Calculated properties

- PtCu6 [R-3]: GFN1-xTB (tight binding) bulk elastic modulus 86 GPa
- Hf4ZnGaN2 [P-6m2], +3% [11-20] uniaxial strain, lateral dimensions fixed: BEEF-vdW density of states within about 0.2 eV of the Fermi energy 0.319 states/eV per atom
- Mn2Cd5Ga [Pbam], at the lattice parameters of Mn2Zn5Ga: r2SCAN+rVV10 density of states within about 0.4 eV of the Fermi energy 0.366 states/eV per atom, spin polarization P close to the Fermi level -31.58 %, largest single-site spin moment (m_max) 3.173 μ_B
- Ca5Au4Ga [P4/mmm]: LDA (remark: doubtful) density of states within about 0.2 eV of the Fermi energy 0.690 states/eV per atom
- Ti3Ni2In3 [P-62m]: r²SCAN formation energy per atom -0.33 eV/atom
- SrMg6Al2 [P4/mmm]: GGA-PBEsol shear modulus (VRH average) 21.43 GPa, VRH Young's modulus 54.49 GPa, c11 65.41 GPa, c12 19.73 GPa, c13 34.40 GPa, c33 49.69 GPa
- MoInO4 [Cmmm]: HSE computed energy band gap 1.99 eV
- Ba3Ge4 [Cmmm], -1.5% biaxial strain in the (001) plane: GGA-PBEsol computed energy band gap 0.00 eV
- Ge2ZrSnO6 [P4/mmm]: LDA hole effective mass mh* harmonically averaged over directions 1.521 mₑ
- TaMnIr2 [Pmmm]: PBEsol+DMFT (remark: not the ground state) long-time d-shell moment in the paramagnet (maximum over sites) 2.064 μ_B, largest instantaneous d-shell magnetic moment 2.705 μ_B
- Li2TlGaSe4 [Ama2]: GGA-PBEsol formation energy per atom -0.71 eV/atom
- Ca2ZnO3 [Immm]: r²SCAN volume per atom 12.4 Å³/atom
- MgGeS2 [P4/mmm]: vdW-DF-cx bulk elastic modulus 69 GPa
- niobium metal [Pm-3n]: PBEsol+SOC density of states within about 0.2 eV of the Fermi energy 1.473 states/eV per atom
- Ti6NbAl5 [Cmmm], biaxial ε∥ = +2.4%, (010) plane: r²SCAN density of states within about 0.4 eV of the Fermi energy 0.816 states/eV per atom, strain energy Es 13.97 meV per atom, average in-plane stress (tensile positive) 5.410 GPa
- Ca2Zn5Al2 [P4/mmm], on the lattice of Ca2Ag5Al2: rSCAN (remark: doubtful) density of states within about 0.2 eV of the Fermi energy 0.384 states/eV per atom
- Ba2PbTe3 [P-3m1]: PET-OMat-S (machine-learned potential) shear modulus (VRH average) 17.13 GPa, VRH Young's modulus 43.37 GPa, c11 52.07 GPa, c12 16.43 GPa, c13 23.81 GPa, c33 46.04 GPa
- VTi3S4Te4 [P3m1]: rVV10 volume per atom 23.7 Å³/atom
- UPt5Al2 [I4/mmm]: GGA-PBEsol (remark: without LO-TO splitting) highest Γ-point phonon frequency 339 cm-1
- ScIrRh2 [P4/mmm]: r²SCAN density of states within about 0.2 eV of the Fermi energy 0.880 states/eV per atom, average vF 4.229 10⁵ m/s
- ZrTi2V6 [C2/m]: PET-OMat-S (machine-learned potential) lowest zone-center optical phonon frequency (negative if imaginary) 66.64 cm-1
- C14H8N2Se3 [Pca21]: HSE06+D3 a-axis lattice constant 16.20 Å, b-axis length 12.69 Å, unit cell dimension c 6.582 Å, density 2.165 g/cm3, mean NN distance 1.243 Å, minimum first-shell distance around N 1.322 Å [experimental value: a = 16.166, b = 12.751, c = 6.638 Å (296 K, diffraction, on the paper's own axes)]
- Mg2CdCo4O7 [R3m]: r²SCAN density 4.896 g/cm3, mean NN distance 1.972 Å, a-axis lattice constant 3.253 Å, unit cell dimension c 56.49 Å, Co-site bond length averaged over the 4 nearest neighbours 1.975 Å
- Mg2Sc2Pd3Pt9 [Cm], Cm ordering, 42% unlike pairs: optB88-vdW density of states within about 0.4 eV of the Fermi energy 0.776 states/eV per atom
- Ba2AuCuAs2 [P-6m2]: GGA-PBEsol formation energy per atom -0.83 eV/atom
- C4H12CuN2O4 [P2_1/c]: HSE06+D3 a-axis lattice constant 5.366 Å, b-axis length 10.19 Å, density 1.879 g/cm3, mean NN distance 1.148 Å, interaxial angle β in the conventional cell 106.0 °, minimum first-shell distance around Cu 1.975 Å [experimental value: a = 5.452, b = 10.22, c = 7.518 Å (single crystal, 295 K, single-crystal X-ray diffraction, on the paper's own axes)]
- LaAu2Hg2 [I4/mmm]: r²SCAN density 12.96 g/cm3, mean NN distance 2.890 Å, a-axis lattice constant 4.258 Å, unit cell dimension c 13.20 Å, Hg-site bond length averaged over the 8 nearest neighbours 2.952 Å
- MgPd5 [R32]: PBEsol+DMFT long-time d-shell moment in the paramagnet (maximum over sites) 0.064 μ_B, largest instantaneous d-shell magnetic moment 0.607 μ_B, quasiparticle mass enhancement 1.096
- Mg3Cu2Pb2P4 [P-3m1]: r²SCAN density of states within about 0.4 eV of the Fermi energy 0.146 states/eV per atom
- FeBi2O6 [Pnnm], at p = 5 GPa: GGA-PBEsol total magnetic moment per atom 0.19 μ_B/atom
- Pt5Cu2Al7 [Cmmm], biaxial ε∥ = -0.8%, (001) plane: PET-OMat-S (machine-learned potential) strain energy Es 0.517 meV per atom, average in-plane stress (tensile positive) -0.730 GPa
- TiCoGe [P-62m]: r²SCAN density of states within about 0.2 eV of the Fermi energy 0.593 states/eV per atom, spin polarization P close to the Fermi level 10.86 %, largest single-site spin moment (m_max) 0.654 μ_B